Hf2PdCu2 [P4/mbm], Ni(Pd), site fraction 1/6 | r2SCAN | unit cell dimension a: 6.839 angstrom | c lattice constant: 3.449 angstrom | average bond length at the dopant site (4 nearest neighbors): 2.691 angstrom | volume change per atom: -0.580 %
titanium trialuminide [I4/mmm] | LDA | N(E) within ~0.4 eV of E_F: 0.390 states/eV per atom
Ti2VCN2 [I4mm], neutral V vacancy, 30-atom cell | r2SCAN+rVV10 | N(E) within ~0.4 eV of E_F: 0.329 states/eV per atom
Co3PdNi(11-20) slab [R3m], film 8.9 angstroms in thickness | HSE06 (remark: doubtful: the run may have ended in a false, metastable or unconverged electronic or spin state) | WF: 4.36 eV
NiAs-type SnCu [P63/mmc], Ag(Cu), site fraction 1/16 | r2SCAN | substitutional energy: 0.35 eV
BaSrAu4 [P6/mmm], (11-20) surface, 7.1 Å film | HSE06 | N(E) within ~0.2 eV of E_F: 0.258 states/eV per atom
YScGa [P4/nmm] | PET-MAD-S 1.6 (machine-learned potential) | average volume per atom: 24.5 Å³/atom
Sc2ZrS3 [P63/mmc], neutral Sc(i), periodic cell with 36 atoms | r2SCAN | N(E) within ~0.4 eV of E_F: 0.490 states/eV per atom
NiAl5 [I4/mcm] | r2SCAN | N(E) within ~0.4 eV of E_F: 0.268 states/eV per atom
Sc6S5(110) slab [C2/m], film 15.5 angstroms in thickness | r2SCAN+D3(BJ) | N(E) within ~0.2 eV of E_F: 0.583 states/eV per atom
Zr4NbC4 [I4/m] | r2SCAN | average volume per atom: 14.1 Å³/atom
Pb2SeTe [Pmmn], neutral Te(Se), periodic cell with 32 atoms | r2SCAN | calculated width of the largest electronic gap close to E_F: 0.331 eV | calculated electronic gap between occupied and empty levels: 0.331 eV; vs experimental value: undoped PbSe0.5Te0.5 (alloy, Fm-3m): band gap 0.3 eV (300 K, optical gap)
FeCo2Al8 [Immm] | PBEsol (remark: not the ground state) | ΔH_f: -0.34 eV atom⁻¹
Mg3Cd3SSe5 [Cm], Bi(Mg) (site 2 of 3), site fraction 1/9 | GW (G0W0@r2SCAN) | calculated width of the largest electronic gap close to E_F: 1.382 eV | calculated electronic gap between occupied and empty levels: 0.908 eV
InBi2Te4 [R-3m] | r2SCAN+D3(BJ) | ΔH_f: -0.28 eV atom⁻¹
BaSr2Ti3O9 [P4/mmm], neutral V(Sr), periodic cell with 30 atoms | PBEsol (remark: doubtful: the moment doesn't fit the electron count, so bands are partly filled on this k-mesh) | net magnetic moment of the simulation cell (spin only): 1.097 μ_B | highest spin magnetic moment among all atomic sites: 0.097 μ_B
TiPd7Cu4 [P-3m1] | EAM (force field) | elastic stiffness coefficient c11: 215.0 GPa | elastic stiffness coefficient c12: 124.3 GPa | elastic stiffness coefficient c13: 93.98 GPa | elastic stiffness coefficient c33: 248.0 GPa | elastic stiffness coefficient c44: 17.69 GPa
Sr2ZnGeN(010) slab [P21/m], film 3.8 angstroms in thickness | r2SCAN+D3(BJ)-ATM | calculated energy gap: 0.68 eV
GaAlS3 [R3c] | LDA | elastic stiffness coefficient c33: 180.6 GPa | elastic stiffness coefficient c44: 38.95 GPa | Γ-point frequency of the computational cell's topmost phonon branch: 402.2 1/cm | Poisson's ratio (Hill): 0.301 | v_L (polycrystal): 6.691 km/s | v_t (polycrystal): 3.570 km/s
Ba2MgAu, slab model of the (110) surface, film thickness ~8 Å, plane indexed on the ordered lattice, Ni replacing the outermost Au atoms | HSE06 | WF: 2.32 eV
CePdAl3 [I4mm] | PBEsol (remark: without LO-TO splitting) | highest optical phonon frequency at Γ: 359 1/cm
V6BC3 [C2/m] | PBEsol | N(E) within ~0.4 eV of E_F: 0.488 states/eV per atom | G_H: 153.3 GPa | E_Hill: 387.7 GPa | Γ-point frequency of the computational cell's topmost phonon branch: 805.5 1/cm | E_mix (ref. V3C2 and V3B2, both Cmcm): 49.71 meV per atom | Poisson's ratio (Hill): 0.265
CdZnO2(110) slab [Cmc21], film 9.1 angstroms in thickness | WC (remark: doubtful: the cells may differ in a second way, such as a distortion that only some of them made, so their differences needn't come from the stated change) | calculated energy gap: 0.61 eV
AuAg2S2(101) slab [I4/mmm], film 10.8 angstroms in thickness | LDA | N(E) within ~0.2 eV of E_F: 0.280 states/eV per atom
BaSrSi [Pnma] | optB88-vdW (remark: doubtful: it includes the strain energy of another functional's geometry) | ΔH_f: -0.56 eV atom⁻¹
LaGe3 [R-3m], neutral He(i), periodic cell with 48 atoms | AM05 | N(E) within ~0.4 eV of E_F: 0.478 states/eV per atom
VCdI4, neutral Vac(V) in a sheet, periodic cell with 36 atoms | HSE06 | VBM depth below vacuum: 6.39 eV
LaYBiTe [R3m] | r2SCAN | N(E) within ~0.4 eV of E_F: 0.447 states/eV per atom
Au5Ag4Ge [P4/mmm] | r2SCAN+rVV10 (remark: doubtful: it includes the strain energy of another functional's geometry) | ΔH_f: 0.00 eV atom⁻¹
Pr2BiO2 [I4/mmm] | HSE06 | total magnetic moment per atom: 0.81 μB/atom
CaCdPH [P63mc], Lu substituting for Ca, 1 in 8 | r2SCAN | unit cell dimension a: 4.230 angstrom | c lattice constant: 9.643 angstrom | average bond length at the dopant site (3 nearest neighbors): 2.300 angstrom | volume change per atom: -1.794 %
keithconnite (Pd20Te7), S(Te) (12-fold site), site fraction 1/14 | PBEsol | N(E) within ~0.4 eV of E_F: 0.454 states/eV per atom